Calculated properties

Q: What does DFT-PBEsol give for InGeTe2 [R-3m] (-1% uniaxial strain along [1-100]) (remark: without LO-TO splitting)?
A: The highest zone-center phonon frequency is 148 cm⁻¹.

Measurements on VOCl (Pmmn) find an ordered moment of 1.3 μB (for V, 2 K, neutron powder diffraction).
Q: What does rev-vdW-DF2 give for VOCl [Pmmn]?
A: The density of states within about 0.4 eV of the Fermi level is 0.772 states/eV per atom, the spin polarisation near the Fermi level is 99.95 % and the largest spin moment on one atom is 1.874 μB.

Task: estimate the rVV10 result for TiIrCdAl [F-43m] (remark: doubtful: the gap is so narrow that the bands may be inverted).
Answer: hole mass (harmonic mean over directions) 0.720 m_e

Q: What does PBEsol+DMFT give for Ir2NiAu2 [R-3m] (on the lattice of Ir2Cu2Ni)?
A: The theoretical band gap is 0.00 eV.

Task: estimate the DFT-PBEsol result for CsBeBrCl2 [Cc].
Answer: formation energy -1.69 eV per atom

Q: What does DFT (r2SCAN) give for YRu2P2 [I4/mmm] (+1.12% shear strain between [100] and [001]) (remark: without LO-TO splitting)?
A: The highest zone-center phonon frequency is 415 cm⁻¹.

Task: estimate the PET-OMAD-S (machine-learned potential) result for ordered In0.75Al0.25P0.5As0.5 [Amm2].
Answer: volume 25.4 Å³ per atom

Q: What does DFT (LDA) give for Ba2CoO3 [Immm]?
A: The density of states within about 0.4 eV of the Fermi level is 0.625 states/eV per atom, the spin polarisation near the Fermi level is -81.85 % and the largest spin moment on one atom is 1.314 μB.

Q: What does hybrid DFT (HSE06) give for Cs2MgCdAsP [I212121]?
A: The energy of mixing from Cs2MgCdP2 and Cs2MgCdAs2 in the P-4m2 structure is 1.927 meV/atom.

Q: What does PBE0+SOC give for Zn4SSe3 [Cm]?
A: The volume is 22.3 Å³ per atom.

Q: What does PET-OMat-S (machine-learned potential) give for BaLaCu4 [P6/mmm] (remark: without LO-TO splitting)?
A: The highest zone-center phonon frequency is 167 cm⁻¹.

Q: What does DFT (r2SCAN) give for ordered YNi4Sn0.5Ge0.5 [Immm]?
A: The volume is 14.4 Å³ per atom.

Q: What does r²SCAN+SOC give for Ba5In [P4/mmm]?
A: The density of states within about 0.2 eV of the Fermi level is 1.429 states/eV per atom.

Q: What does BLYP give for AgTaTe3 [Cmcm] (remark: doubtful: it includes the strain energy of another functional's geometry)?
A: The formation energy is -0.04 eV per atom.

Q: What does DFT (r2SCAN) give for KHg2InSe4 [I222]?
A: The mean electron effective mass is 0.27 electron masses.

Q: What does DFT-PBEsol give for MnRh2Al3 [P4/mmm] (-0.75% biaxial strain in the (001) plane) (remark: without LO-TO splitting)?
A: The highest zone-center phonon frequency is 410 cm⁻¹.

Task: estimate the DFT (r2SCAN) result for TiSSe [Pnma].
Answer: bulk modulus 29 GPa

Q: What does DFT (r2SCAN) give for CaPbSSe [R3m]?
A: The hole mass (harmonic mean over directions) is 0.329 m_e.

Q: What does DFT-PBEsol give for LuIn [P4/mmm]?
A: The volume is 23.8 Å³ per atom.

Task: estimate the MACE-MPA-0 (machine-learned potential) result for LiBa2TiO6 [Fm-3m].
Answer: bulk modulus 73 GPa

Task: estimate the DFT-PBEsol result for Ba2TeCl2 [P-3m1].
Answer: volume 35.6 Å³ per atom

Q: What does DFT-PBEsol give for BaAg2Sb4 [Fddd] (remark: without LO-TO splitting)?
A: The highest zone-center phonon frequency is 183 cm⁻¹.

Q: What does DFT-PBEsol give for LaAg2GeSi [I4mm] (+2.4% biaxial strain in the (001) plane, other dimensions held) (remark: without LO-TO splitting)?
A: The highest zone-center phonon frequency is 334 cm⁻¹.

Q: What does HSE06+D3(BJ) give for Ca2PbBr6 [C2/m] (+1.2% biaxial strain in the (001) plane)?
A: The volume is 32.7 Å³ per atom.

Q: What does PET-OMAD-S (machine-learned potential) give for half-Heusler HfIrBi?
A: The bulk modulus is 127 GPa.

Task: estimate the DFT-PBEsol result for CuAsS [P-3m1] (-0.8% biaxial strain in the (10-10) plane) (remark: without LO-TO splitting).
Answer: highest zone-center phonon frequency 357 cm⁻¹

Q: What does DFT-PBEsol give for BeCN2 [I-4m2]?
A: The lowest optical phonon at the zone centre (negative if imaginary) is 359.6 cm⁻¹, the mean electronic relative permittivity is 3.734, the long-wavelength refractive index (mean over directions) is 1.932 and the birefringence (extraordinary less ordinary index) is 0.711.

Task: estimate the MACE-MPA-0 (machine-learned potential) result for ordered Sc2P0.5As0.5Bi [P2/m] (at 1 GPa).
Answer: lowest optical phonon at the zone centre (negative if imaginary) 57.77 cm⁻¹

Q: What does DFT-PBEsol give for ordered In0.5Ga0.5As0.5P0.5 [R3m]?
A: The highest zone-centre vibration of the computed cell is 366.6 cm⁻¹ and the energy of mixing from InGaP2 and InGaAs2 in the R-3m structure is 16.42 meV/atom.

Q: What does DFT-PBEsol give for AuAgBi4 [P4/mmm]?
A: The volume is 28.1 Å³ per atom.

Task: estimate the SevenNet-l3i5 (machine-learned potential) result for TiNi2Cu [I-4m2].
Answer: lowest optical phonon at the zone centre (negative if imaginary) 178.8 cm⁻¹

Task: estimate the r²SCAN+D3(BJ) result for VSTe [P3m1].
Answer: volume 22.4 Å³ per atom